Calculated properties

At the PBEsol level, LaNi$_{3}$ (R$\bar{3}$m, no. 166) (-0.5% biaxial strain parallel to (0001)) shows a strain normal to the (0001) plane of 0.447 %. According to rigid-ion Morse (force field), TiSiO4 (Cc) has a volume of 20.0 Å³ per atom. According to PET-OMat-S (machine-learned potential), LiPd$_{2}$Sn (Fm$\bar{3}$m, no. 225) has a formation energy of -0.66 eV per atom. According to vdW-DF-cx, Cs2PbGeI6 (Fm-3m) has a theoretical smallest direct gap of 0.722 eV. According to vdW-DF2, BiO$_{6}$Sr$_{2}$Ti (P4/mmm, no. 123) has a formation energy of -2.68 eV per atom. At the PBEsol level, wurtzite AlP (P63mc) (+2% biaxial strain in the (0001) plane, other dimensions held) shows an energy relative to the unstrained cell of 10.39 meV/atom and a mean in-plane stress, positive in tension of 3.928 GPa. At the PBEsol level, Ge$_{2}$MgN$_{4}$Sn (Cm, no. 8) (at a pressure of 20 GPa) shows a volume of 11.6 Å³ per atom. At the LDA level, metallic rhodium (Rh) (Fm$\bar{3}$m, no. 225) (at a pressure of 6 GPa) shows a volume of 13.0 Å³ per atom. In experiments on Rh (Fm-3m) at ambient pressure, the volume is 13.75 Å³/atom (diffraction). According to MACE-MPA-0 (machine-learned potential), HfO$_{6}$RuSr$_{2}$ (I4/m, no. 87) has a volume of 13.3 Å³ per atom. At the PET-OMAD-S (machine-learned potential) level, Al$_{8}$Cu$_{3}$Pt (C222, no. 21) shows a formation energy of -0.31 eV per atom. At the MACE-MPA-0 (machine-learned potential) level, H$_{2}$O$_{2}$Pb (Cm, no. 8) shows a volume of 12.8 Å³ per atom. According to PW91, zinc-blende CdS (F-43m) (+1.5% uniaxial strain along [001]) has a volume of 26.1 Å³ per atom. As measured, unstrained CdS (F-43m) has a volume of 24.81 Å³/atom (diffraction). At the r2SCAN+rVV10 level, cubic palladium diselenide shows a volume of 20.0 Å³ per atom. Experimentally, PdSe2 (Pbca) has a volume of 21.20 Å³/atom (diffraction). At the Stillinger-Weber (force field) level, Hg$_{2}$S$_{3}$SeZn$_{2}$ (Pmm2, no. 25) (-0.8% uniaxial strain parallel to [100]) shows an energy relative to the unstrained cell of 0.370 meV/atom and a uniaxial stress, positive in tension of -0.629 GPa. At the r2SCAN+SOC level, C$_{3}$Hf$_{4}$Si (P6$_{3}$/mmc, no. 194) (using the Ta$_{4}$C$_{3}$Si cell parameters) (remark: doubtful) shows a density of states within about 0.4 eV of the Fermi level of 0.157 states/eV per atom. According to optB88-vdW, BiSbTl$_{2}$ (P4/mmm, no. 123) has a density of states within about 0.2 eV of the Fermi level of 0.497 states/eV per atom and a mean Fermi velocity of 6.391 10⁵ m/s. At the r2SCAN level, hexagonal diamond elemental silicon (remark: without LO-TO splitting) shows a highest zone-center phonon of 515 cm⁻¹. Experiment gives it a highest zone-centre phonon of 516 cm⁻¹ (4-layer polytype, powder, Raman at room temperature). According to PBEsol, C$_{3}$Ge$_{3}$Si$_{5}$Zr (Pm, no. 6) (at a pressure of 8 GPa) has a density of states within about 0.4 eV of the Fermi level of 0.290 states/eV per atom. According to PET-OMat-S (machine-learned potential), hexagonal close-packed palladium has a volume of 15.4 Å³ per atom. Experimentally, Pd (Fm-3m) has a volume of 14.71 Å³/atom (diffraction). According to vdW-DF-cx, MoS$_{8}$Ti$_{3}$ (P$\bar{6}$m2, no. 187) has a formation energy of -1.31 eV per atom. According to PET-OMat-S (machine-learned potential), Ni$_{4}$Pt (R$\bar{3}$m, no. 166) has a shear modulus (Hill average) of 94.22 GPa, a Young's modulus (Hill average) of 246.0 GPa, an elastic constant C11 of 365.4 GPa, an elastic constant C12 of 155.1 GPa, an elastic constant C13 of 123.3 GPa and an elastic constant C33 of 362.4 GPa. At the TPSS level, cubic rhenium(VI) oxide (+1.5% biaxial strain parallel to (110)) shows a theoretical band gap of 0.00 eV. Measurements on unstrained ReO3 (Pm-3m) find a band gap of 0 eV (a metal, no gap). At the PBE level, Ge$_{2}$PbSi (Pmm2, no. 25) (+1.5% uniaxial strain parallel to [100]) shows a lattice constant a of 4.265 Å, a lattice constant b of 4.245 Å, a lattice constant c of 6.055 Å, a density of 5.764 g/cm³, a mean distance to the nearest neighbour of 2.559 Å and a shortest distance from Pb to its first shell of neighbours of 2.679 Å. According to PBE, ordered Hg$_{0.5}$Zn$_{0.5}$Se (P3m1, no. 156) (at a pressure of 1.5 GPa) has a lattice constant a of 4.185 Å, a lattice constant c of 34.71 Å, a density of 6.687 g/cm³, a mean distance to the nearest neighbour of 2.541 Å, a shortest distance from Hg to its first shell of neighbours of 2.639 Å and a longest distance from Hg to its first shell of neighbours of 2.656 Å.